Simulation summary

Compound	Symmetry	System	Method	Remark	Maximum zone-center phonon frequency (no LO-TO splitting) [cm^-1]	experiment
tetragonal ordered CdS0.5Se0.25Te0.25	I-42m, #121	-	DFT-LDA	without LO-TO splitting	275	-
tetragonal ordered TaCuSiAs0.5P0.5	P4mm, #99	-	HSE	without LO-TO splitting	439	-
monoclinic Sc2BiS4	C2/m, #12	-	r²SCAN	without LO-TO splitting	327	-
trigonal SrGeTeO6	P312, #149	-	GGA-PBEsol	without LO-TO splitting	686	-
monoclinic Hg2Ag3	C2/m, #12	-	DFT-LDA	without LO-TO splitting	171	-
PbS	P21/m	at 3 GPa	r²SCAN	without LO-TO splitting	272	PbS (Fm-3m) at ambient pressure: highest zone-centre phonon = 65.04 cm⁻¹ (300 K, zone-centre TO phonon)
Z-phase TaCrN	-	+0.5% isotropic strain within the (100) plane	HISS	without LO-TO splitting	628	-
tetragonal ordered Cd0.5Zn0.5GeBi2	I-4, #82	-	GGA-PBEsol	without LO-TO splitting	185	-
monoclinic NaInAs2O7	C2, #5	-	r²SCAN	without LO-TO splitting	909	-
Y3Ge2	R-3m	-	r2SCAN+D3(BJ)	without LO-TO splitting	193	-
FeN2	Pnnm	-	SevenNet-l3i5 (machine-learned potential)	without LO-TO splitting	1298	-
rock-salt gallium(II) telluride	-	-	GGA-PBEsol	without LO-TO splitting	90	GaTe (C2/m): highest zone-centre phonon = 284 cm⁻¹ (Raman scattering)
Zr3S2Se4	R3	-	SevenNet-l3i5+D3(BJ) (machine-learned potential)	without LO-TO splitting	332	-
Pt2CuIn	P4/mmm	-	r²SCAN	without LO-TO splitting	192	-
monoclinic InGaAlSb3	Cc, #9	-	GGA-PBEsol	without LO-TO splitting	309	-
trigonal MgHg5Se4Te2	P3m1, #156	-	GGA-PBEsol	without LO-TO splitting	250	-